{"compound": "BAlAsSb", "space_group": "R3m, No. 160", "system": "(11-20)-oriented surface, 3.9-Å-thick slab", "method": "PBEsol", "ionization energy [eV]": 5.4}
{"compound": "W2RbO6", "space_group": "Fm-3m, No. 225", "system": "neutral vacant W site, 36-atom cell, chemical potentials of the pure elements", "method": "PBEsol", "energy of formation [eV]": 12.7}
{"compound": "Sc2Ge2Te5", "space_group": "P-3m1, No. 164", "system": "P substitutional on Te (next to 6 Ge), on 1 of 20 sublattice sites", "method": "rev-vdW-DF2", "calculated largest energy gap near the Fermi level [eV]": 0.500, "calculated HOMO-LUMO gap [eV]": 0.000}
{"compound": "orthorhombic perovskite ZrBaS3", "method": "rev-vdW-DF2", "remark": "doubtful", "harmonic average of the effective mass of holes over crystal directions [m0]": 0.370}
{"compound": "Al2GaInN4", "space_group": "Pm, No. 6", "system": "C substitutional on N (next to 3 Al and 1 Ga), dopant: C, 12.5%", "method": "PBE", "a-axis lattice constant [Å]": 5.308, "lattice parameter b [Å]": 3.272, "length of lattice vector c [Å]": 5.707, "⟨d⟩ from the doped site to its 4 NNs [Å]": 2.017, "change in cell volume per atom [%]": 2.023}
{"compound": "1T-SnSSe", "system": "free-standing 2D crystal, 2L", "method": "HSE06@PBE", "calculated band gap [eV]": 1.4, "measured": "SnSSe (alloy, P-3m1): band gap = 1.59 eV (nanostructure, diffuse reflectance)"}
{"compound": "LaC2", "system": "(001) film, about 13 Å thick, with I for the outermost C", "method": "PBE", "D(E) averaged from about 0.2 eV below to about 0.2 eV above EF [states/eV per atom]": 0.306}
{"compound": "rhombohedral Sb", "space_group": "R-3m, No. 166", "system": "(10-11)-oriented surface, 10.8-Å-thick slab", "method": "PBE", "average nearest-neighbour interatomic distance [Å]": 2.968, "height difference between the highest and lowest nuclei in the film [Å]": 8.964, "shortest interatomic distance d_min [Å]": 2.962}